Calculated properties

Crystal, Symmetry, System, Functional, Cell volume per atom [Å³ per atom], measured
AgGa5O8, F-43m, -, DFT (r2SCAN), 10.9, -
o-Zr3N4, -, non-spin-polarized, DFT (r2SCAN), 11.8, Zr3N4 (I-43d): volume = 10.94 Å³/atom (diffraction)
BaTb2PdO5, P4/mbm, -, DFT (r2SCAN), 14.0, volume = 14.06 Å³/atom (diffraction)
B2 CaTe, -, -, r²SCAN+rVV10, 29.6, CaTe (Fm-3m): volume = 31.93 Å³/atom (diffraction)
Zr2Ni2GaSb, I-42d, -, DFT (r2SCAN), 18.0, -
Mg3Ag4, I4/mmm, -, DFT (r2SCAN), 17.9, -
Nb5In2, I4/mmm, -, DFT (r2SCAN), 19.1, -
IrCuBe2, Fm-3m, -, DFT (r2SCAN), 10.2, -
Rb16Li7AgAl8H48, C2/m, -, r²SCANh, 14.7, -
Sc2TiIr5B2, P4/mbm, -, DFT (PBEsol), 13.4, -
KLaTiO4, P4/nmm, -, DFT (r2SCAN), 14.2, "volume = 14.20 Å³/atom (298 K, diffraction)"
Ca3Cr2Si3O12, Ia-3d, -, r²SCAN+U, 10.8, volume = 10.79 Å³/atom (diffraction)